First-principles data

Formula; Symmetry; System; experiment; Theory; Remark; Result
lanthanum nickel germanide (La3Ni3Ge2); Cmcm, #63; (110) face, 7.8 Å thick film; -; DFT (LDA); -; density of states within about 0.2 eV of the Fermi level 0.747 states/eV per atom
Sn2Ge5Si9; P1, #1; neutral Sn vacancy (VSn) (next to 1 Ge and 3 Si), 32-atom supercell, referenced to the pure elements; -; DFT (r2SCAN); -; defect formation energy 1.87 eV
CdGePAs; Cc, #9; (010) face, 4.1 Å thick film; -; hybrid DFT (HSE06); -; ionization potential 5.86 eV
intermetallic MgPrGa; P-62m, #189; (10-10) face, 6.4 Å thick film; -; PET-OMat-S (machine-learned potential); -; surface energy 1.01 J/m²
intermetallic CaYIr2Ga; Imm2, #44; -; -; HSEsol; -; density of states within about 0.2 eV of the Fermi level 0.437 states/eV per atom
TiTaVNbO8; Pmm2; -; -; optB88-vdW; -; energy of formation -2.85 eV per atom
Y6CSe3S2; C2/m, #12; (010) face, 5.8 Å thick film; -; DFT (LDA); doubtful: it includes the strain energy of another functional's geometry; surface energy 1.19 J/m²
scandium indium aluminum nitride (Sc4In2AlN7); Cm, #8; neutral Sc vacancy (VSc) (site 4 of 4), 42-atom supercell, referenced to the pure elements; -; SevenNet-l3i5 (machine-learned potential); -; defect formation energy 6.17 eV
GaAlIn3BP6; Cm, #8; -; -; PET-MAD-S 1.6+D3(BJ) (machine-learned potential); doubtful: the cell and its end members may not have kept one structure; energy of mixing from GaAl4BP6 and GaIn4BP6 in the Cm structure -16.33 meV/atom
TiMnGaC; P63mc; -; -; hybrid DFT (HSE06); -; "density of states within about 0.2 eV of the Fermi level 0.413 states/eV per atom; spin polarisation near the Fermi level 43.98 %; largest spin moment on one atom 2.666 μB"
copper bismuth oxide (CuBiO3); P2_1/c, #14; (001) face, 16.7 Å thick film; -; r²SCAN+D3(BJ)-ATM; -; calculated band gap 0.71 eV
intermetallic Ti2NbRh3; P4/mmm, #123; -; -; DFT (PBEsol); -; density of states within about 0.4 eV of the Fermi level 0.951 states/eV per atom
YbFe4Ge2; P42/mnm; -; volume = 14.47 Å³/atom (diffraction); DFT (PBEsol); -; volume 13.5 Å³ per atom
Na5InS4; P21/m; neutral S vacancy (site 2 of 3), 40-atom cell, from the pure elements; -; MACE-MPA-0 (machine-learned potential); -; defect formation energy 2.64 eV
Al6BP7; R3m; neutral P vacancy (site 4 of 7), 56-atom cell; -; SCAN+rVV10; -; largest spin moment on one atom 0.070 μB
post-perovskite MgGeO3; -; Ti dopant on a Mg site (TiMg), 1 in every 6 substituted; -; r²SCAN+D3(BJ)-ATM; -; substitution energy 1.66 eV
In4Ga3P6As; Cm, #8; neutral P vacancy (VP) (site 3 of 6), 42-atom supercell, referenced to the pure elements; -; DFT (PBEsol); -; defect formation energy 3.14 eV
intermetallic YRhBi2; P4/nmm, #129; (100) face, 11.3 Å thick film; -; DFT (LDA); doubtful; density of states within about 0.2 eV of the Fermi level 0.565 states/eV per atom
L12 ZrPt3; Pm-3m; (111) surface, 4.6 Å film; -; HSE12; -; calculated band gap 0.00 eV
Cd2HgSSe2; Cmc2_1, #36; (100) face, 12.8 Å thick film; -; HISS+SOC; -; ionization potential 6.40 eV
yttrium scandium gallium nitride (YSc2GaN); P4/mmm, #123; neutral interstitial B (B_i), supercell size: 30 atoms; -; DFT (LDA); -; density of states within about 0.4 eV of the Fermi level 0.456 states/eV per atom
Cd2ZnSe3; Imm2; (010) surface, 18.9 Å film; -; HSE12; -; electron affinity 4.11 eV
mullite-type Bi2Fe4O9; -; Zn dopant on a Bi site (ZnBi), 1 in every 4 substituted; -; DFT (r2SCAN); not the ground state; "net spin moment of the cell 39 μB; largest spin moment on one atom 4.022 μB"
Pd2Se3; Pbcn; (010) surface, 9.8 Å film; -; hybrid DFT (HSE06); -; work function 5.65 eV
lanthanum manganese ruthenium antimonide (La3MnRu5Sb6); Cmm2, #35; near pair; -; DFT (PBEsol); doubtful: the cell, or its vacuum, may be too small for this result; interaction energy of the pair (negative for attraction) 0.066 eV
Cs2SeF4Cl2; I4/m, #87; S dopant on a Cl site (SCl), 1 in every 8 substituted; -; DFT (PBEsol); -; "lattice constant a 7.226 Å; lattice constant c 9.802 Å; mean distance from the doped site to its nearest neighbour 2.138 Å; change in volume per atom 0.030 %"
A15 V3Co; -; Fe dopant on a vanadium site (Fe_V), 1 in every 24 substituted; -; MACE-MPA-0 (machine-learned potential); -; substitution energy 0.10 eV
hafnium platinum sulfide (HfPt2S6); R-3, #148; Zr dopant on a Hf site (ZrHf), 1 in every 4 substituted; -; revPBE0; -; "calculated widest gap near the Fermi level 2.902 eV; calculated gap between filled and empty levels 2.902 eV"
Pt2GeSn; Pmmn, #59; (100) face, 7.9 Å thick film; -; r²SCAN+SOC; doubtful; density of states within about 0.2 eV of the Fermi level 0.469 states/eV per atom
AsSb4P; Cm, #8; -; -; r²SCAN-L; doubtful: it includes the strain energy of another functional's geometry; energy of mixing from AsP5 and AsSb5 in the Cm structure 20.76 meV/atom
NbW3Mo8; Cmmm; (010) surface, 4.7 Å film; -; r²SCAN+SOC; -; work function 3.99 eV
CdIn4Sb4S; R3m; (11-20) surface, 6.8 Å film; -; SG4; -; calculated smallest direct gap 0.636 eV